DFT results

- Co7Ni5 in Pmm2, #25: DFT (r2SCAN) rigidity modulus 91 GPa, Young's modulus 239 GPa
- Cd4SeS3 in Pmn21, interstitial Pd: r2SCAN+rVV10 Eb of one added Pd atom -1.19 eV, relaxation volume of one Pd interstitial 7.8 Å³, change in total cell magnetisation on addition of one palladium atom 0.00 μB
- (113)-oriented CrFe4 surface in Fmmm, #69: DFT (r2SCAN) workfunction 4.45 eV
- InS (indium(II) sulfide) in Pnnm, #58: DFT (r2SCAN) magnetization M 0.00 μ_B/atom
- La2P4O13 (lanthanum tetraphosphate) in C222_1, #20: an estimate of Ce³⁺'s light (PBEsol ΔSCF and a learned potential's force constants) Ce(III) luminescence Stokes shift (est.) 0.12 eV, estimated spectral width of each of the two luminescence bands of trivalent cerium at 300 K 149 meV
- (101)-oriented ScRhSb surface in Pnma, #62, slab: large: RPBE DFT (RPBE) adsorption energy for N* -0.17 eV, DFT (RPBE) adsorption energy for O* -1.28 eV, RPBE adsorption energy difference E_ads(N) − E_ads(O) 1.11 eV
- Pd2Ag4Zn in I4/mmm, #139: DFT (r2SCAN) formation energy per atom -0.22 eV per atom
- K2Mg2O3 in P2_1/c, #14: hybrid DFT (HSE06) calculated minimum direct band gap 4.63 eV
- Y4MgS2 in Cmcm: DFT (r2SCAN) mean atomic volume 25.6 Å³/atom
- Mg2HgSe3 in Cc, #9, neutral Se vacancy defect (Vac_Se), Se-rich: r2SCAN+rVV10 formation enthalpy 2.41 eV
- (110)-oriented TlCu3S3 surface in Pm-3n, #223: DFT (r2SCAN) surface energy σ 0.41 J/m^2
- Ni15Cu4Ga in P4/mmm, #123: DFT (r2SCAN) formation energy per atom -0.01 eV per atom
- Hf2B3 in Cmcm, #63, Be interstitial (Be_i): DFT (r2SCAN) (remark: with one B atom pushed out of its site) relaxation volume of one Be interstitial 11.4 Å³
- (010)-oriented CuAsTe surface in Pnma, #62: DFT-PBEsol surface energy σ 0.43 J/m^2
- ordered Mg0.5Hg0.5S in P-4m2, #115: DFT (r2SCAN) crystallographic density Dx 4.95 g/cm3, energy above the lowest-energy combination of other phases 37 meV atom⁻¹, cohesive energy 2.94 eV per atom
- La4Ru in I41/amd: DFT (r2SCAN) rigidity modulus 16 GPa, Young's modulus 40 GPa